Crystal & Symmetry & Case & Method & Remark & Result & observed \\
\hline
ZrSnSe4 & P-4m2 & at 3 GPa & LDA & - & volume 23.1 Å³/atom & - \\
Na6AsBi & P-6m2 & - & SevenNet-0 (machine-learned potential) & - & lowest optical phonon at the zone centre (negative if imaginary) 39.95 cm⁻¹ & - \\
Co2NiSi6 & P-3m1 & at 2 GPa & GGA-PBEsol & - & calculated band gap 0.00 eV & - \\
8H-ZnS & P6_3mc & - & PBE+U & - & hole mass (harmonic mean over directions) 0.444 m_e & ZnS (phase not stated): hole mass = 0.59 m_e \\
CrAlO2Cl2 & Pmm2 & uniaxial strain ∥ [010]: +3% & SCAN & - & largest spin moment on one atom 2.732 μB & - \\
BaMg4Si3 & P4/mmm & - & PET-OMAD-S (machine-learned potential) & - & volume 22.4 Å³/atom & volume = 22.90 Å³/atom (293 K, diffraction) \\
Mo9PtRuCu & P4mm & - & PW91 & - & density of states within about 0.4 eV of the Fermi level 0.863 states/eV per atom & - \\
Mg2ZrGeO6 & R3 & - & SevenNet-0 (machine-learned potential) & - & formation energy -2.59 eV/atom & - \\
Y2Sc2InN5 & R3m & uniaxially strained by -2.25% along [0001], zero transverse strain & RPBE & - & calculated smallest direct gap 1.286 eV & - \\
TaMo3S6Se2 & Pm & - & GFN1-xTB (tight binding) & - & volume 17.8 Å³/atom & - \\
HgSbSeS2 & - & 2D slab, +3.2% in-plane biaxial strain & GGA-PBEsol & - & mean distance to the nearest neighbour 2.415 Å; height between the outermost atoms 5.268 Å; shortest distance from S to its first shell of neighbours 2.359 Å & - \\
Li2H2OS & Pm & - & MACE-MPA-0 (machine-learned potential) & doubtful: it includes the strain energy of another functional's geometry & formation energy -1.10 eV/atom & - \\
AuBr & P42/ncm & - & PBE0@PBE & - & calculated band gap 3.16 eV & - \\
GeSi7 & Cmm2 & at 4.5 GPa & PET-OMAD-S (machine-learned potential) & - & volume 20.4 Å³/atom & - \\
PbSnO3 & P4mm & - & vdW-DF & - & lowest optical phonon at the zone centre (negative if imaginary) -43.98 cm⁻¹ & - \\
LaCo2P2 & I4/mmm & on the lattice of LaCo2B2 & GGA-PBE & - & density of states within about 0.2 eV of the Fermi level 0.777 states/eV per atom; spin polarisation near the Fermi level 20.06 %; largest spin moment on one atom 0.200 μB; Drude plasma energy (mean over directions) 4.205 eV; Drude plasma energy (in the basal plane) 4.188 eV; Drude plasma energy (along c) 4.239 eV & unstrained LaCo2P2 (tetragonal ThCr2Si2-type, I4/mmm): ordered moment = 0.44 μB (for Co, neutron powder diffraction) \\